Computed values

When AlIn2AsSb2 in P3m1 (under 2 GPa pressure) is calculated with PBE0, the theoretical direct band gap is 0.841 eV.
We ran WC on layered hexagonal scandium(III) nitride and found that its theoretical direct band gap is 1.065 eV. In the lab, ScN (rock-salt, Fm-3m) shows a smallest direct gap of 2.1 eV.
We ran HSE on a 2D sheet of ZnSnSSe (remark: doubtful) and found that its theoretical direct band gap is 1.014 eV.
We ran GGA-PBEsol on InBN2 in Cm (+1% uniaxial strain along [010]) (remark: doubtful: the gap is so narrow that the bands may be crossed or inverted) and found that its theoretical direct band gap is 0.216 eV.
We ran DFT-LDA on wurtzite aluminium nitride and found that its theoretical direct band gap is 4.582 eV. Experimentally, it has a band gap of 6.2 eV (adamantine, 300 K).
When a 2D sheet of PbSrPI is calculated with PBE0@PBE, the theoretical direct band gap is 2.390 eV.
We ran HSE03 on 2H-CuInO2 in P63/mmc and found that its theoretical direct band gap is 2.152 eV.
We ran GGA-PBEsol on anatase hafnium(IV) oxide and found that its theoretical direct band gap is 4.645 eV. When HfO2 (monoclinic, P21/c) is measured, the smallest direct gap is 5.61 eV (powder, 300 K, diffuse reflectance).